Calculations on monoclinic RuNiSi2 (space group P2_1) (uniaxial strain ε = -2% along [010]) with GGA-PBEsol yield a computed band gap of 0.00 eV.
Calculations on cubic NiCo2Se4 (space group Fd-3m) (-1% biaxial strain parallel to (001)) with GGA-PBEsol yield a volume of 16.2 Å³ per atom.
Calculations on hexagonal BN (space group P-6m2) with GFN1-xTB (tight binding) yield a volume of 9.3 Å³ per atom. In experiments on BN (F-43m), the volume is 5.91 Å³/atom (diffraction).
Calculations on rhombohedral Ga7PAs5Sb (space group R3m) with PET-OMAD-S (machine-learned potential) yield an elastic Debye temperature of 305.0 K.
Calculations on hexagonal ordered W0.5Mo0.5S2 (space group P-6m2) with PBE+D3(BJ) yield a lowest optical phonon at the zone centre (negative if imaginary) of 33.67 cm⁻¹, a mean electronic relative permittivity of 12.16 and a long-wavelength refractive index (mean over directions) of 3.488.
Calculations on BaSrCd4As4 (space group P-3m1) with GGA-PBE yield a volume of 27.4 Å³ per atom.
With GGA-PBEsol, we obtain for monoclinic ordered Sc0.25Ga0.5Al0.25N (space group Pm) (remark: doubtful) a hole mass (harmonic mean over directions) of 2.401 m_e.
Calculations on tetragonal FePd3Co3Al (space group P-4m2) with EAM (force field) yield a lowest optical phonon at the zone centre (negative if imaginary) of 108.3 cm⁻¹.
With GGA-PBE, we obtain for MnP-type NiSi (space group Pnma) (-1% biaxial strain parallel to (100)) a density of states within about 0.2 eV of the Fermi level of 0.287 states/eV per atom, an energy relative to the unstrained cell of 2.252 meV/atom and a mean in-plane stress, positive in tension of -2.927 GPa.
With GGA-PBEsol, we obtain for cubic CrTe2 (space group Pa-3) (AFM, alternating (111) planes) a net moment of 0.00 μB per atom. Experiment gives CrTe2 (P-3m1) a saturation moment per atom of 0.5667 μB.
Calculations on MgHgZnTe3 (space group P3m1) with PBE0@PBE yield a computed band gap of 1.73 eV.
Calculations on MnGeO4 (space group Cmmm) (-1% biaxial strain in the (001) plane) with PET-OMat-S (machine-learned potential) yield an energy relative to the unstrained cell of 2.272 meV/atom and a mean in-plane stress, positive in tension of -3.809 GPa.
Calculations on trigonal ordered Mg0.25Cd0.5Zn0.25O (space group P3m1) with GGA-PBE (remark: doubtful: the gap is so narrow that the bands may be inverted) yield a hole mass (harmonic mean over directions) of 0.335 m_e.
With GGA-PBE, we obtain for rhombohedral FeNiSi2O6 (space group R-3) a net moment of 0.60 μB per atom.
With GGA-PBEsol, we obtain for cubic ScAuSn (space group F-43m) (at the lattice parameters of LuAuSn) a shear modulus (Hill average) of 39.29 GPa, a Young's modulus (Hill average) of 99.21 GPa, an elastic constant C11 of 108.6 GPa, an elastic constant C12 of 50.10 GPa, an elastic constant C44 of 47.90 GPa and a Poisson's ratio (Hill average) of 0.262.
With PBE+D2, we obtain for cubic Ti4C3N (space group Pm-3m) (ε = +3% along [001], all other strain components zero) a density of states within about 0.2 eV of the Fermi level of 0.231 states/eV per atom, an energy relative to the unstrained cell of 13.27 meV/atom and a uniaxial stress, positive in tension of 13.78 GPa.